Compound & Space group & Case & lab value & Functional & Remark & Result \\
\hline
rhombohedral fluorine (F) & R-3m & at p = 6 GPa & - & r²SCAN+D4 & - & computed E_g 3.04 eV \\
monoclinic sodium bismuth titanate (NaBiTi₂O₆) & C2/c & - & - & DFT-r2SCAN & doubtful & hole effective mass (harmonic mean over directions) 4.220 m0 \\
Fe2Pd6Au & Fmmm & no spin & - & r²SCAN-L & - & density of states N(E) averaged over approximately E_F ± 0.4 eV 1.771 states/eV per atom \\
orthorhombic GaB₄P₄Sb & Imm2 & - & - & DFT-HSE06 & doubtful: it includes the strain energy of another functional's geometry & formation energy per atom -0.15 eV per atom \\
monoclinic C₃₀H₁₈ & C2/c & - & - & HSE06+D3 & - & shortest bond length from H to its first coordination sphere 1.081 Å; distance from H to its farthest first-shell neighbor 1.084 Å \\
tetragonal MnIrFe₄Si₂ & P-4m2 & - & - & DFT-HSE06 & doubtful: it includes the strain energy of another functional's geometry & formation energy per atom -0.15 eV per atom \\
tetragonal GaCo₄Ni₃ & P4/mmm & - & - & mBEEF & - & net spin moment 1.12 μB/atom \\
tetragonal AlIr₂Ta₂ & P4/mbm & - & - & r²SCAN+rVV10 & - & density of states N(E) averaged over approximately E_F ± 0.2 eV 0.470 states/eV per atom \\
orthorhombic sulfur (S) & Cmcm & at p = 1.5 GPa & S (Fddd) at ambient pressure: volume 25.32 Å³/atom (diffraction) & rev-vdW-DF2 & - & mean atomic volume 21.9 Å³ per atom \\
tetragonal PtCo₂Mo & I4/mmm & at p = 2.5 GPa & - & TPSS & - & net spin moment 0.00 μB/atom \\
monoclinic Sn₂Cu₃Pd₄ & C2/m & ε_biax = +2% in the (100) plane, all other strains zero & - & DFT-HSE06 & - & computed E_g 0.00 eV \\
orthorhombic ReCoSe₄ & Cmmm & - & - & LAK & - & density of states N(E) averaged over approximately E_F ± 0.2 eV 0.672 states/eV per atom \\